Task: estimate the rSCAN result for rocksalt gallium nitride (-1% [001] uniaxial strain).
Answer: E(ε) − E(0) 1.041 meV/atom and applied uniaxial stress (σ > 0 for tension) -3.490 GPa

Q: What does DFT (PBEsol) give for Ti2PtAu (space group Cmmm)?
A: The frequency of the lowest Γ-point optical mode (negative values denote imaginary frequencies) is 89.77 cm^-1, the dimensionless electron–phonon coupling λel-ph is 0.484 and the electron mean free path (EMFP) at 300 K is 4.076 nm.

Q: What does DFT-LDA give for the La-In-Ga-Al compound La₂In₃GaAl₄ (space group Amm2)?
A: The volume is 22.2 Å3/atom.

Task: estimate the PET-OMat-S (machine-learned potential) result for the hafnium niobium vanadium nitride HfNbVN₃ (space group P312).
Answer: incompressibility 268 GPa

Q: What does DFT (PBEsol) give for the sodium indium scandium sulfide Na₂InScS₄ (space group P3̄m1)?
A: The volume is 20.4 Å3/atom.

Task: estimate the rev-vdW-DF2 result for tellurium disulfide (space group R3̄m) (+1.2% [112̄0] uniaxial strain) (remark: without LO-TO splitting).
Answer: highest Γ-point phonon frequency 284 cm^-1

Q: What does SevenNet-0 (machine-learned potential) give for the Hf-Ti-Mo compound HfTiMo₂ (space group Fm3̄m)?
A: The volume is 17.3 Å3/atom.

Task: estimate the optB88-vdW result for tetradymite-type Sb₂SeTe₂ (remark: without LO-TO splitting).
Answer: highest Γ-point phonon frequency 173 cm^-1
Experimentally, it has a highest zone-centre phonon of 168 cm⁻¹ (rhombohedral tetradymite-type, 300 K, polarised micro-Raman).